Simulation summary

compound	symmetry	case	observed	method	remark	hole mass (harmonic mean over directions) [m_e]
half-Heusler HfCoBi	-	-	-	r2SCAN	-	0.363
orthorhombic SnGe3O8	Cmmm, #65	uniaxial strain ∥ [010]: -1.2%	-	revPBE+D3(BJ)	-	1.429
WS2	P63/mmc	-0.75% uniaxial strain along [1-100]	WS2 (single layer, P63/mmc): hole mass 0.4 m_e (monolayer, film, 110 K, ARPES)	PBE	-	0.631
Hf3PtS8	P2/m	-	-	LDA	-	0.566
trigonal Mg6S4SeTe	P3m1, #156	-	-	r2SCAN	-	0.489
monoclinic ZrCl4	P2/c, #13	uniaxial strain ∥ [100]: -2%	-	r²SCAN+rVV10	doubtful	1.872
tetragonal ZrTiO4	P-4m2, #115	under 20 GPa pressure	-	PBEsol	-	1.181
KNaH4N2	Pm	-	-	PBE	doubtful	2.719
trigonal Sc2BN3	P3m1, #156	-	-	LAK	-	2.142
LiCuS	P63/mmc	+3% biaxial strain in the (0001) plane, other dimensions held	-	LDA (VWN)	-	0.216
Ga3AlAs4	P3m1	at 4 GPa	-	LDA	-	0.166
InF3	Pm-3m	on the lattice of ScF3	-	PBEsol	doubtful	0.845